Simulation summary

Crystal, Space group, Case, measured, Theory, Remark, Result
C15 TmPt2, -, -, a = 7.556 Å (MgCu2 type (C15)), DFT (r2SCAN), -, cell length a 7.586 Å
spinel ZnSc2S4, -, -, -, DFT (r2SCAN), -, atomization energy per atom 4.90 eV atom⁻¹
tetragonal Mo2N, -, -, volume 11.76 Å³/atom (diffraction), HSEsol, -, volume per atom 11.5 Å3/atom
zircon-type HoVO4, -, -, band gap 3.79 eV (optical absorption), rVV10, 4f levels left out, computed minimum direct band gap 2.79 eV
ZrS3, P21/m, -, -, PBE0, -, highest zone-center phonon frequency with LO-TO splitting 562 cm-1
SmCrO3, Pnma, -, -, revPBE+D3, -, v_L 6.46 km/s; shear wave velocity 3.51 km/s; T_Debye 518 K
orthorhombic InVO4, -, -, "a = 5.765, b = 8.542, c = 6.592 Å (on the paper's own axes)", r²SCAN+D3, -, cell length a 5.741 Å; unit-cell edge length b 8.460 Å; length of lattice vector c 6.617 Å
triclinic CuWO4, P-1, -, band gap 2.3 eV, vdW-DF2, -, computed electronic band gap 0.72 eV
orthorhombic Ag8SiS6, -, -, volume 19.59 Å³/atom (diffraction), DFT (r2SCAN), it relaxed far from the starting structure, volume per atom 19.8 Å3/atom
rock-salt RbF, Fm-3m, -, "longitudinal speed of sound 3.42 km/s (rock salt, polycrystal), transverse speed of sound 1.828 km/s (rock salt, 295 K, Hill average of single-crystal constants, ultrasonic pulse), Debye temperature 212 K (NaCl structure, 298 K, from elastic constants)", BLYP, -, v_L 3.39 km/s; shear wave velocity 1.92 km/s; T_Debye 218 K
1T-SnSe2, P-3m1, -, formation enthalpy -124.7 kJ/mol (298 K), MS2, -, formation energy from the elements -0.38 eV atom⁻¹
Rb2TeI6, Fm-3m, -, -, optB86b-vdW, -, formation energy from the elements -0.79 eV atom⁻¹
Th3N4, R-3m, -, band gap 1.7 eV, r²SCAN0, -, computed electronic band gap 3.36 eV
AuIn2, Fm-3m, -, -, DFT (r2SCAN), -, bulk elastic modulus 68 GPa
CdI2-type CoBr2, -, -, -, r²SCAN+U+rVV10, -, volume per atom 24.7 Å3/atom
UO2, Fm-3m, -, bulk modulus 202.1 GPa, B3LYP, -, bulk elastic modulus 198 GPa
Cs2Hg6S7, P42nm, -, "volume 27.62 Å³/atom (215 K, diffraction)", revPBE, -, volume per atom 30.8 Å3/atom
spinel ZnCr2Se4, -, -, a = 10.443 Å (cubic), r²SCANh, -, cell length a 10.536 Å
B20 CoSi, P213, -, "C11 354.3 GPa (single crystal, 6.5 K, sound velocities), C12 131.3 GPa (single crystal, 300 K)", DFT (r2SCAN), -, polycrystalline shear modulus G 134 GPa; aggregate Young's modulus 341 GPa; elastic stiffness constant C11 424 GPa; elastic stiffness constant C12 162 GPa; elastic stiffness constant C13 162 GPa; elastic stiffness constant C33 424 GPa
infinite-layer LaNiO2, -, -, -, revPBE, -, bulk elastic modulus 137 GPa
3C-SiC, F-43m, -, "refractive index 2.65 (cubic, at 589 nm); SiC (moissanite, P63mc): size of the birefringence 0.043 (synthetic)", RPBE, "of the electrons alone, at long wavelengths", refr. index 2.65; optical anisotropy Δn 0.000
CrOCl, Pmmn, -, band gap 2.8 eV, revPBE+D3, -, computed electronic band gap 1.29 eV
BiSbTeSe2, R3m, -, "BiSbTeSe2 (phase not stated): band gap 0.3 eV (single crystal, approximate, bulk gap of topological insulator)", r²SCAN+D3, -, computed electronic band gap 0.60 eV
Li2In2SiSe6, Cc, -, band gap 2.54 eV (powder), DFT-PBE, -, computed electronic band gap 1.50 eV
hcp Tb, P63/mmc, -, "ordered moment 9.5 μB (hcp, for Tb, neutron diffraction)", HSE06+D3, 4f moments left out, spin contribution to the Tb magnetic moment 0.38 μ_B
CsCuS6, P-1, -, volume 25.24 Å³/atom (diffraction), revTPSS, it relaxed far from the starting structure, volume per atom 30.3 Å3/atom
cubic spinel CdIn2O4, -, using the r²SCAN-relaxed structure, -, HISS, -, computed electronic band gap 3.46 eV
AuI, P42/ncm, -, formation enthalpy 0 eV/atom (298 K), r²SCAN+D3, -, formation energy from the elements -0.03 eV atom⁻¹
α-ThSi2-type LaSi2, I41/amd, -, "band gap 0 eV (tetragonal, a metal, no gap)", B3LYP, -, computed electronic band gap 0.00 eV
L12 TiRh3, -, -, Debye temperature 526 K (calorimetric), MS2, -, v_L 6.56 km/s; shear wave velocity 3.75 km/s; T_Debye 513 K
LaCuOS, P4/nmm, using the r²SCAN-relaxed structure, optical gap 3.1 eV (reflectivity), r²SCANh, -, computed minimum direct band gap 2.70 eV
L21 Co2TiGa, -, -, "formation enthalpy -217 kJ/mol (give or take 0.027, at 298 K, by direct synthesis calorimetry)", "MACE-MPA-0 (a learned potential that was trained on PBE), at its own relaxed structure and not DFT's", -, formation energy from the elements -0.53 eV atom⁻¹